DFT (r2SCAN) run on Ga2AlP3 in P3m1, +2% biaxial strain in the (0001) plane finished: volume = 21.0 Å³/atom
DFT (r2SCAN) run on Al5P4As in #119, P = 3 GPa finished: volume = 20.3 Å³/atom
DFT (r2SCAN) run on LaPtIn3 in #107, biaxial ε∥ = -2%, (001) plane finished: calculated band gap = 0.00 eV
r2SCAN+SOC run on Sr2CoAuN in P4/mmm finished: calculated band gap = 0.00 eV
hybrid DFT (HSE06) run on cubic antiperovskite Sr3SiO finished: calculated smallest direct gap = 0.291 eV; vs experimental value: Sr3SiO (Pnma): band gap 0.84 eV (powder, diffuse reflectance)
DFT (PBEsol) run on OsRuP4 in #10 finished: hole mass (harmonic mean over directions) = 0.372 m_e, shear modulus (Hill average) = 155.9 GPa, Young's modulus (Hill average) = 377.8 GPa, Poisson's ratio (Hill average) = 0.212, longitudinal speed of sound in a polycrystal = 7.323 km/s
DFT-LDA run on LaZnPO in #166 finished: formation energy = -2.06 eV/atom
DFT (PBEsol) run on In5NP4 in #160, +1.5% strain applied along the [0001] axis finished: energy relative to the unstrained cell = 1.835 meV/atom, uniaxial stress, positive in tension = 1.710 GPa
PET-MAD-S 1.6 (machine-learned potential) run on Zn3S2Se in #44 finished: formation energy = -0.97 eV/atom
PET-OMat-S (machine-learned potential) run on 4H-SiC in P63mc finished: volume = 10.5 Å³/atom; vs experimental value: SiC (27-layer polytype, R3m): volume 10.34 Å³/atom (diffraction)
PET-OMat-S (machine-learned potential) run on Hf2ZrNi4Sb4 in I-42m finished: elastic constant C44 = 50.40 GPa, Poisson's ratio (Hill average) = 0.272, longitudinal speed of sound in a polycrystal = 4.545 km/s, transverse speed of sound in a polycrystal = 2.545 km/s, elastic Debye temperature = 309.7 K
rigid-ion Morse (force field) run on calcium metagermanate perovskite in #62, biaxial ε∥ = -0.75%, (100) plane finished: volume = 10.4 Å³/atom; vs experimental value: unstrained CaGeO3 (Pnma): volume 10.32 Å³/atom (diffraction)
DFT (r2SCAN) run on Ti3Ta6Mo2W in #71 finished: density = 12.96 g/cm³, mean distance to the nearest neighbour = 2.729 Å, lattice constant a = 4.625 Å, lattice constant b = 9.124 Å, lattice constant c = 9.750 Å, mean distance from Mo to its 8 nearest neighbours = 2.763 Å
hybrid DFT (HSE06) run on Sn3Be3Se4Te2 in P3m1 finished: formation energy = -0.38 eV/atom
PET-OMat-S (machine-learned potential) run on HfRuVN3 in #44 finished: volume = 10.8 Å³/atom
DFT (r2SCAN) run on LaPt3 in #221 (remark: doubtful) finished: mean Fermi velocity = 4.541 10⁵ m/s
DFT-LDA run on Ta2O5 in Cmmm finished: volume = 13.5 Å³/atom; vs experimental value: Ta2O5 (Pmmm): volume 12.73 Å³/atom (diffraction)
DFT (r2SCAN) run on Ca2PtGaO6 in #148, P = 4 GPa finished: change in volume = -2.123 %
MGGAC run on In3AlP2As2 in #160 finished: calculated smallest direct gap = 1.764 eV
DFT (PBEsol) run on LaYTa2O8 in #3, biaxial ε∥ = -1.2%, (001) plane finished: lowest optical phonon at the zone centre (negative if imaginary) = 111.2 cm⁻¹, mean electronic relative permittivity = 4.754, long-wavelength refractive index (mean over directions) = 2.180
r2SCAN+rVV10 run on TaIrAl in #74 finished: density of states within about 0.2 eV of the Fermi level = 0.786 states/eV per atom
PET-MAD-S 1.6 (machine-learned potential) run on CuAgCdSnS4 in #82 finished: volume = 22.8 Å³/atom
DFT (r2SCAN) run on CaBiAsO6 in #149, biaxial ε∥ = -1%, (11-20) plane finished: static dielectric constant = 11.2
N12 run on FeAsTe in P21/c, -3% uniaxial strain along [010], other dimensions held finished: lowest optical phonon at the zone centre (negative if imaginary) = 101.9 cm⁻¹